First-principles data

Compound & Symmetry & System & Theory & Remark & Result & experimental value \\
\hline
Fe2MoAl & Fm-3m & - & DFT-r2SCAN & - & fraction of the positive contribution to thermal expansion canceled by modes with negative Grüneisen parameters at 300 K (r2SCAN) 0.00 %; r2SCAN full-QHA average linear CTE at 300 K 10.9 ppm/K & - \\
CuCdAlTe3 & Cm & - & DFT-r2SCAN & - & volume 30 Å³ per atom & - \\
tetragonal Nb5AlSn2 & I4/mcm, No. 140 & - & DFT-r2SCAN & - & magnetic moment 0.0 μB/atom & - \\
cubic WAl12 & Im-3, No. 204 & - & DFT-r2SCAN & - & modulus of rigidity (G) 64 GPa; elastic modulus 158 GPa & - \\
B2 ruthenium monoaluminide & - & spin-orbit: if heavy & DFT-r2SCAN & - & α²F-weighted log-average phonon energy from r2SCAN, including any correction for SOC 19.6 meV; clean-limit London penetration depth (r2SCAN, with any spin-orbit correction) 29 nm; intrinsic coherence length ξ0 (r²SCAN, SOC-corrected where applicable) 2599 nm; twice the first moment of the Eliashberg function α²F(ω) 196 meV² & - \\
Fe5Co3 & Im-3m & (310) surface & DFT-r2SCAN & - & E_surf 2.9 J m⁻² & - \\
orthorhombic Dy2Ru3Ga9 & Cmcm, No. 63 & - & r2SCAN, from the optical spectrum & - & ωp,intra 2.44 eV & - \\
cubic PdGa & P2_13, No. 198 & - & DFT-r2SCAN & - & volume 15 Å³ per atom & volume = 14.68 Å³/atom (295 K, diffraction) \\
rhombohedral Y3MoO6 & R-3, No. 148 & (21-31) surface plane & r2SCAN+U & - & E_surf 1.4 J m⁻² & - \\
monoclinic Hf2Ti2C3 & C2/m, No. 12 & - & r2SCAN+rVV10 & - & hyperbolic window width ΔE 0.00 eV; chroma 0.0; CIE L* 71; CIELAB a* 0.00; CIELAB yellow-blue coordinate b* 0.0; minimum plasma frequency over polarization directions 2.32 eV & - \\
monoclinic Bi2MgSnO6 & P2_1/c, No. 14 & - & DFT-r2SCAN & - & modulus of rigidity (G) 69 GPa; elastic modulus 179 GPa & - \\
Bi3InS6 & R3m & - & r2SCAN+rVV10 & - & modulus of rigidity (G) 17 GPa; elastic modulus 43 GPa & - \\
chalcopyrite silver gallium diselenide & I-42d, No. 122 & - & r2SCAN with the gap of HSE06, with independent particles & - & maximum principal index of refraction at λ = 1310 nm 2.75 & - \\
MoGeAs & C2/m & spin-orbit: if heavy & linear response in r2SCAN & - & electron-phonon mass enhancement parameter λ 0.15 & - \\
tetragonal Zn3MnS4 & I-42m, No. 121 & temperature: 300 & Boltzmann equation in r2SCAN+rVV10 & without scattering by spins & average lattice thermal conductivity at 300 K (r2SCAN+rVV10) 24.99 W/m·K; lowest principal lattice thermal conductivity at 300 K from the phonon Boltzmann equation with r2SCAN force constants 24.38 W/m·K; ratio of largest to smallest principal lattice thermal conductivity at 300 K from the phonon Boltzmann equation at the r²SCAN level 1.04 & - \\
CuAl2-type iron digermanide & - & - & DFT-PBEsol & - & highest spin polarisation of the phonon-limited conductivity along any direction 0.00 %; abs(mean current spin polarization), e–ph scattering only 0.00 %; ρel-ph (T = 300 K, lowest-resistivity direction) 37.96 micro-ohm cm & - \\
rhombohedral Gd3ScO6 & R-3, No. 148 & - & DFT-r2SCAN & - & volume 15 Å³ per atom & - \\
trigonal MnCoGa & P-3m1, No. 164 & NSP calculation & DFT-r2SCAN & - & volume 11 Å³ per atom & - \\
Er2CuGe4O12 & P-1 & (121) surface & DFT-r2SCAN & - & E_surf 1.0 J m⁻² & - \\
murdochite-type Ni6MnO8 & - & start: r²SCAN & DFT (r2SCAN) & - & Eg (r2SCAN starting point of G0W0) 1.91 eV & - \\
orthorhombic MgCd2S3 & Imm2, No. 44 & - & r2SCAN's bands fitted to HSE06's (with spin-orbit coupling) & - & band-gap energy of the bands employed, from HSE06 with spin-orbit coupling (SOC) 2.81 eV & - \\
lanthanum iron oxide perovskite & Pnma, No. 62 & - & DFT-r2SCAN & - & magnetic moment 0.0 μB/atom & saturation moment per atom = 0.0088 μB (orthorhombic perovskite, single crystal, in a saturating field, weak ferromagnetic moment of canted antiferromagnet, bulk) \\
monoclinic HgBe2Te3 & Cc, No. 9 & temperature: 300 & DFT-PBEsol & - & PBEsol phonon thermal conductivity in the c direction at 300 K from the Boltzmann transport equation 3.83 W/m·K & - \\
Na2CuAs & Cmcm & - & r2SCAN+rVV10 & - & lattice contribution to the thermal conductivity along a at 300 K (Boltzmann transport, r2SCAN functional) 1.98 W/m·K; BTE-calculated b-direction phonon thermal conductivity κph at 300 K in r2SCAN 2.08 W/m·K; r2SCAN BTE lattice thermal conductivity along c at 300 K 3.05 W/m·K; cutoff MFP giving half of the total lattice thermal conductivity at 300 K by the BTE with the r2SCAN meta-GGA 13.1 nm; directionally averaged lattice thermal conductivity κl at 300 K for a monoisotopic composition (Peierls–Boltzmann equation, r2SCAN) 2.38 W/m·K; proportion of heat-carrying phonon scattering due to four-phonon interactions in an r2SCAN BTE calculation at 300 K 9.7 % & - \\
tetragonal MgZn3Se4 & I-42m, No. 121 & - & DFT-r2SCAN & - & magnetic moment 0.0 μB/atom & - \\
orthorhombic Pd2Cu5Ga & Pbam, No. 55 & (0 4 1) surface plane & learned potential, on a structure that it relaxed and DFT didn't & - & O adsorption energy from a machine-learned potential (geometry optimized with that potential, not DFT) 0.74 eV; S adsorption energy from a machine-learned potential (geometry optimized with that potential, not DFT) -1.44 eV; ΔE_O* − ΔE_S* (ML potential, geometry relaxed by the same potential and not by DFT) 2.18 eV & - \\
Pd4Au5 & I4/mmm & - & DFT-r2SCAN & - & heat of formation -0.1 eV atom⁻¹ & - \\
Cu2Ga2Se3S & C2 & - & DD-r2SCANH with spin-orbit coupling & - & difference between the lowest direct and fundamental band gaps (E_dir − Eg) in DD-r2SCANH 0.00 eV & - \\
ottemannite ditin trisulfide & Pnma, No. 62 & - & PBEsol, with the gap widened to HSE06's & - & electronic part of the relative permittivity after widening the bandgap to that of HSE06 8.9; static relative permittivity εr with the bandgap opened to match HSE06 20.7 & - \\
kotulskite (palladium monotelluride) & P6_3/mmc, No. 194 & wavelength: 800, thickness: 10 & PBEsol, from the optical spectrum & - & ωp,intra 5.93 eV & - \\
tetragonal KSn & I4_1/acd, No. 142 & - & derived from AMSET without the carriers' screening of phonons (r2SCAN's bands fitted to HSE06's, with spin-orbit coupling), and from the phonons' Boltzmann equation (r2SCAN) & - & ZT_max (p-type, T = 600 K, κph scaled from 300 K) 0.481 & - \\
trigonal EuIr2P2 & P3_221, No. 154 & - & Boltzmann equation in r2SCAN & without scattering by spins & ratio of largest to smallest principal lattice thermal conductivity at 300 K from the phonon Boltzmann equation at the r²SCAN level 1.83; lowest principal lattice thermal conductivity at 300 K from the phonon Boltzmann equation with r2SCAN force constants 4.34 W/m·K; κl,avg at T = 300 K (r²SCAN) 5.54 W/m·K & - \\